Calculated properties

formula  symmetry  experimental value  method  result
CuHf₄Si₄  C2/m  volume 16.43 Å³/atom (296 K, diffraction)  r2SCAN+rVV10  average volume per atom 16.2 A^3/atom
C₇V₈  P4₃32  density 5480 kg/m³ (cubic)  PBEsol  theoretical density 5.83 g/cm³; energy relative to competing phases 4 meV/atom; DOS at the Fermi level 0.47 per eV per atom
Zr3TeCl7  P3m1  -  r2SCAN+rVV10  formation enthalpy -1.95 eV/atom
MgO₂₀Ti₁₁(010)  Cm  -  r2SCAN+U  H adsorption energy at an anion site 0.38 eV